Calculated properties

| crystal | space group | system | experimental value | functional | result |
|---|---|---|---|---|---|
| L12 TaCo$_3$ | - | -1.5% biaxial strain in the (111) plane | unstrained TaCo3 (Pm-3m): volume 12.36 Å³/atom (diffraction) | CHGNet 0.3.0 (machine-learned potential) | volume 11.9 Å³/atom |
| tetragonal ordered Na$_{0.8}$Li$_{0.2}$Br | #139 | -1% uniaxial strain along [001] | - | HSEsol | calculated smallest direct gap 5.124 eV |
| SiC3 | P-4m2 | +3% biaxial strain in the (001) plane | - | GW (G0W0 from PBE) | calculated smallest direct gap 2.614 eV |
| monoclinic AgVTe$_3$O$_{12}$ | #3 | - | - | PBE+U | largest spin moment on one atom 0.000 μB |